{"compound": "benitoite-type BaTiSi₃O₉", "method": "DFT-r2SCAN", "net spin moment [Bohr magnetons per atom]": 0.00}
{"compound": "Eu₃Ag₂", "space_group": "No. 127", "method": "DFT-r2SCAN", "density ρ [g/cc]": 7.26, "formation energy with respect to competing phases [meV per atom]": 2, "E_coh [eV per atom]": 2.71, "Fermi-level density of states [per eV per atom]": 0.84}
{"compound": "Li₂ZnBO₂(BO₃)", "space_group": "No. 36", "method": "DFT-r2SCAN", "density ρ [g/cc]": 3.21, "formation energy with respect to competing phases [meV per atom]": 36, "E_coh [eV per atom]": 5.46}
{"compound": "Sr2FeF6", "space_group": "Cmce", "method": "DFT-PBE", "ΔH_f [eV per atom]": -3.23}
{"compound": "NaAu₃Tl₂As₂", "space_group": "No. 160", "system": "NM calculation", "method": "r2SCAN+rVV10", "calculated E_g^dir [eV]": 0.32}
{"compound": "FePd₆C", "space_group": "No. 148", "method": "DFT-r2SCAN", "ΔH_f [eV per atom]": 0.04}
{"compound": "ZrRh", "space_group": "Pnma", "method": "DFT-r2SCAN", "net spin moment [Bohr magnetons per atom]": 0.00}
{"compound": "LiCuS", "space_group": "F-43m", "method": "DFT-r2SCAN", "net spin moment [Bohr magnetons per atom]": 0.00}
{"compound": "L10 CuAu", "method": "the RPA on formation and cohesion (on PBEsol's orbitals)", "RPA cohesive energy [eV per atom]": 3.29, "formation energy E_f at the RPA level [eV per atom]": -0.08, "experimental value": "formation enthalpy -18 kJ/mol (at 320 K, by liquid tin solution calorimetry)"}
{"compound": "Bi₂Mn₂S₅", "space_group": "No. 166", "method": "DFT-HSE06", "net spin moment [Bohr magnetons per atom]": 0.00}
{"compound": "Rb₂FeCl₄", "space_group": "No. 69", "method": "r2SCAN+U+rVV10", "site magnetic moment (max.) [μB]": 3.59, "saturation magnetisation μ_0M_s [T]": 0.00, "energy of the lowest non-ferromagnetic order relative to the ferromagnetic state [meV per magnetic atom]": -49}
{"compound": "Ce₄B₂Cl₅", "space_group": "No. 71", "method": "DFT-r2SCAN", "net spin moment [Bohr magnetons per atom]": 0.00}
{"compound": "pyrite-type osmium ditelluride", "method": "DFT-HSE06", "calculated E_g^dir [eV]": 0.55}
{"compound": "TaIr₃", "space_group": "No. 223", "method": "DFT-PBE", "net spin moment [Bohr magnetons per atom]": 0.00}
{"compound": "KGdTe₂", "space_group": "No. 166", "method": "r2SCAN+rVV10", "volume [Å3/atom]": 35.5, "experimental value": "volume 35.66 Å³/atom (diffraction)"}
{"compound": "CoF3", "space_group": "C2/m", "method": "r2SCAN+U", "volume [Å3/atom]": 12.7, "experimental value": "CoF3 (R-3c): volume 12.09 Å³/atom (diffraction)"}
{"compound": "Ca2Ge2Si", "space_group": "I41/amd", "method": "DFT-r2SCAN", "calculated band gap E_g [eV]": 0.00}
{"compound": "HoTiTa₃C₅", "space_group": "No. 160", "system": "NM calculation", "method": "DFT-PBE", "density ρ [g/cc]": 11.56, "Fermi-level density of states [per eV per atom]": 0.27}
{"compound": "WB5", "space_group": "P-6m2", "method": "DFT-r2SCAN", "net spin moment [Bohr magnetons per atom]": 0.00}
{"compound": "Si₅As₃H", "space_group": "No. 12", "method": "r2SCAN+rVV10", "volume [Å3/atom]": 21.0}
{"compound": "CaAgAs", "space_group": "No. 189", "method": "DFT-r2SCAN", "B_0 [GPa]": 67}
{"compound": "Rb2NaAsBr6", "space_group": "Fm-3m", "method": "DFT-HSE06", "calculated band gap E_g [eV]": 3.20}
{"compound": "barium thorium oxide (BaThO₃)", "space_group": "No. 140", "method": "DFT-HSE06", "ΔH_f [eV per atom]": -3.42}
{"compound": "Ba₂CoO₃I", "space_group": "No. 129", "method": "r2SCAN+U+rVV10", "net spin moment [Bohr magnetons per atom]": 0.29}
{"compound": "HoAl", "space_group": "No. 57", "method": "DFT-PBE", "remark": "4f moments left out", "net spin moment [Bohr magnetons per atom]": 0.00, "experimental value": "saturation moment per atom 3.1 μB"}
{"compound": "antiperovskite La₃PbC", "method": "DFT-r2SCAN", "calculated band gap E_g [eV]": 0.00}
{"compound": "KMgCrF₆", "space_group": "No. 166", "method": "r2SCAN+U", "volume [Å3/atom]": 13.3}
{"compound": "magnesium sulphide (MgS)", "space_group": "No. 186", "method": "DFT-r2SCAN", "density ρ [g/cc]": 2.06, "formation energy with respect to competing phases [meV per atom]": 27, "E_coh [eV per atom]": 3.98, "experimental value": "MgS (Fm-3m): density 2.7 g/cm³, cohesive energy 739 kJ/mol (heats of formation)"}
{"compound": "Pd₅Cl₁₄", "space_group": "No. 2", "method": "r2SCAN+rVV10", "net spin moment [Bohr magnetons per atom]": 0.00}
{"compound": "Cs9Ni8O17", "space_group": "P-1", "method": "DFT-r2SCAN", "ΔH_f [eV per atom]": -1.29}
{"compound": "Heusler Rh₂MnAl", "method": "r2SCAN+rVV10", "volume [Å3/atom]": 13.5}
{"compound": "Li₃Ca₄Ag", "space_group": "No. 229", "method": "DFT-PBE", "density ρ [g/cc]": 2.06, "formation energy with respect to competing phases [meV per atom]": 43, "E_coh [eV per atom]": 1.94, "Fermi-level density of states [per eV per atom]": 0.92}